First-principles data

Q: What does DFT-PBEsol give for the (11-20) surface of GaAlNP (space group P3m1) (3.5 Å film)?
A: The E$_{vac}$ − E$_{CBM}$ is 3.27 eV.

Task: estimate the DFT-PBEsol result for the tungsten molybdenum nitride WMoN$_2$ (space group P3m1, no. 156).
Answer: cell volume per atom 11.5 Å³/atom

Task: estimate the DFT-PBEsol result for the (11-20) surface of RhF3 (space group R-3c) (7.3 Å film).
Answer: work function Φ 6.90 eV

Task: estimate the DFT-r2SCAN result for the (1 0 0) surface of MnP-type RuP (5.5 Å slab).
Answer: DOS within ~0.2 eV of E$_F$ 1.006 states/eV per atom

Task: estimate the DFT-PBEsol result for the (0 0 1) surface of scandium tin oxide Sc$_2$SnO$_5$ (space group Cmcm, no. 63) (5.2 Å slab).
Answer: ionisation energy 4.83 eV

Q: What does SCAN give for an ultrathin sheet of BN (space group P-6m2, no. 187) (1L nanosheet)?
A: The calculated VBM–CBM gap is 5.24 eV.
Measurements on BN (P-6m2) find an optical gap of 6.1 eV (film, 1 layer, 10 K, deep-UV reflectance and photoluminescence).

Q: What does DFT-r2SCAN give for the (10-10) surface of ε-TaN (space group P-62m, no. 189) (10.6 Å slab)?
A: The work function Φ is 3.66 eV.
Experiment gives TaN (phase not stated) a work function of 4.3 eV (film, approximate, gate metal).

Q: What does DFT-PBE give for CaPdAuSi2 (space group F222)?
A: The DOS within ~0.4 eV of E$_F$ is 0.416 states/eV per atom.

Task: estimate the DFT-r2SCAN result for Mn on the Cu site (MnCu) in chalcostibite CuSbS$_2$ (1 out of 8).
Answer: lattice constant a 6.060 Å, unit-cell parameter b 3.901 Å, c 14.57 Å, mean dopant-site bond length (CN = 4) 2.401 Å and relative change in mean atomic volume 2.473 %

Task: estimate the DFT-PBEsol result for Ag on the Pt site (AgPt) (site 3 of 3) in platinum indium arsenide Pt$_8$In$_2$As (space group P4/mmm, no. 123) (Ag doping level: 6.25%).
Answer: DOS within ~0.4 eV of E$_F$ 0.363 states/eV per atom

Task: estimate the DFT-HSE06 result for As substituting for Se (site 1 of 6) in HfZrSnSe6 (space group P3m1) (1 in 24) (remark: doubtful).
Answer: total spin moment m$_s$ of the cell 1 μ_B

Q: What does DFT (LDA) give for a neutral Ge vacancy in GeSi2O6 (space group C2) (36-atom cell)?
A: The total spin moment m$_s$ of the cell is 4 μ_B and the largest on-site spin moment is 0.897 μ_B.

Task: estimate the DFT-PBE result for a neutral In-on-Cu antisite defect (InCu) in delafossite CuInO$_2$ (space group R-3m, no. 166) (cell size N$_{atoms}$ = 28).
Answer: mean radial shift ⟨Δr⟩ of the defect's first neighbours (negative if inward) 0.124 Å and largest displacement of a host atom 0.195 Å

Task: estimate the optB86b-vdW result for the (11-20) surface of Sn$_2$SSe (space group R-3m, no. 166) (8.3 Å slab).
Answer: E$_{vac}$ − E$_{CBM}$ 3.91 eV

Task: estimate the DFT-PBE result for Zn$_3$TeO$_2$ (space group Cmc2$_1$, no. 36).
Answer: calculated VBM–CBM gap 0.35 eV

Q: What does SevenNet-0 (machine-learned potential) give for a neutral Si vacancy in MgSiN2 (space group P3m1) (36-atom cell, from the pure elements)?
A: The formation energy is 6.93 eV.

Q: What does DFT-r2SCAN give for As substituting for Si in C3Si (space group P3m1) (1 in 9)?
A: The lattice constant a is 2.823 Å, the c is 4.733 Å, the mean dopant-site bond length (CN = 4) is 1.865 Å and the relative change in mean atomic volume is 0.710 %.

Q: What does PBE+D3(BJ) give for a sheet of TiOBr (space group Pmmn) (1 layer)?
A: The ⟨d$_{NN}$⟩ is 2.181 Å, the thickness between the outermost atoms is 5.270 Å, the lattice constant a is 3.338 Å and the unit-cell parameter b is 3.975 Å.

Task: estimate the GLLB-SC result for WMoSTe$_3$ (space group Pm, no. 6).
Answer: electron band mass 0.63 m_0

Q: What does PBE+D3(BJ) give for an ultrathin sheet of orthorhombic WTe$_2$ (1L nanosheet)?
A: The work function Φ is 4.34 eV.
Experimentally, WTe2 (Pmn21) has a work function of 4.9 eV ((001) face, laser ARPES).

Task: estimate the SevenNet-l3i5+D3(BJ) (machine-learned potential) result for a neutral Te vacancy defect (VTe) in LiSbTe$_2$ (space group P-3m1, no. 164) (36-atom cell, chemical potentials of the pure elements).
Answer: formation energy 1.46 eV

Task: estimate the PBE+D3(BJ) result for a neutral Cl monovacancy (site 2 of 2) in AlCl₃ (aluminium trichloride) (space group No. 12) (32-atom simulation cell, +2.4% equibiaxial strain parallel to (001)).
Answer: total spin moment m$_s$ of the cell 1 μ_B and largest on-site spin moment 0.092 μ_B

Task: estimate the MACE-MPA-0 (machine-learned potential) result for a neutral Co-on-Fe antisite defect (Co$_{Fe}$) in quaternary Heusler VFeCoAl (space group F-43m, no. 216) (32-atom cell, chemical potentials of the pure elements).
Answer: formation energy -0.13 eV

Q: What does HSE06@PBE give for M-YTaO4 (space group C2/c)?
A: The calculated largest E$_g$ near the Fermi energy is 5.921 eV and the calculated energy gap between occupied and unoccupied states is 5.921 eV.
In the lab, it shows an optical gap of 5.0 eV (single crystal, absorption edge from Tauc plots of polarized transmittance).